Computed values

Task: estimate the DFT (PBE) result for half-Heusler LiGaSi.
Answer: net spin moment 0.00 μB per atom

Q: What does r2SCAN+rVV10 give for SnBrF (space group Cmce)?
A: The volume per atom is 23.1 Å³ per atom.

Task: estimate the DFT (PBE) result for MgInAlS4 (space group I-4).
Answer: ρ_calc 2.89 g/cc and energy relative to competing phases 20 meV atom⁻¹

Task: estimate the r2SCAN+U result for K3NiF6 (space group I4/m).
Answer: formation enthalpy -2.64 eV per atom

In the lab, Co9Se8 (Fm-3m) shows a formation enthalpy of -617.6 kJ/mol (298.15 K, direct synthesis calorimetry).
Task: estimate the DFT (r2SCAN) result for Co9Se8 (space group P1).
Answer: formation enthalpy -0.18 eV per atom

Q: What does DFT (r2SCAN) give for ThCuAl (space group P-62m)?
A: The computed band-gap energy is 0.00 eV.

Task: estimate the r2SCAN linear response result for low-temperature phase manganese bismuthide (transition: Curie).
Answer: θCW (linear response) 756 K and spin-wave bandwidth (linear response) 171 meV

Task: estimate the DFT (PBE) result for sodium bismuth disulfide (space group Fd-3m).
Answer: ρ_calc 5.04 g/cc and cohesion energy 3.19 eV per atom

Q: What does DFT (r2SCAN) give for Sr2CrN3 (space group P-1)?
A: The formation enthalpy is -1.09 eV per atom.

When MnSb (P63/mmc) is measured, the volume is 21.42 Å³/atom (diffraction).
Q: What does DFT (r2SCAN) give for hexagonal manganese monoantimonide?
A: The volume per atom is 21.6 Å³ per atom.

Task: estimate the r2SCAN+U, with Eu²⁺ and U = 5 eV result for Li2EuSe2 (space group P-3m1).
Answer: bottom of the unoccupied 4f states (r2SCAN+U) 10.7 eV and highest filled 4f level in r2SCAN+U 0.4 eV

Q: What does DFT (PBEsol) give for Zr2Nb2Cu3 (space group P6/mmm)?
A: The volume per atom is 15.9 Å³ per atom.

Task: estimate the derived from G0W0@HSE06 result for hexagonal dilithium peroxide.
Answer: G0W0 correction to the HSE06 band gap 2.33 eV

Task: estimate the r2SCAN+U result for AgCrO2(SO4) (space group P2_1/m).
Answer: ρ_calc 3.96 g/cc and energy relative to competing phases 89 meV atom⁻¹

Q: What does DFT-LDA give for Na3Zn2Bi3 (space group Cmcm)?
A: The net spin moment is 0.00 μB per atom.

Task: estimate the PBEsol+DMFT at 600 K with a fixed double counting, paramagnetic result for LuHfFe4 (space group F-43m) (double counting: fixed, kelvin: 600).
Answer: PM-state E_gap (DMFT) 0.0 eV, ratio of the DMFT effective mass to the band mass 2.4, DMFT Sommerfeld coefficient per mole of formula units 48.7 mJ/(mol K²), DMFT long-time local moment along one axis in the paramagnetic state, maximum over sites 1.1 μ_B and largest equal-time local moment along one axis in DMFT 2.08 μ_B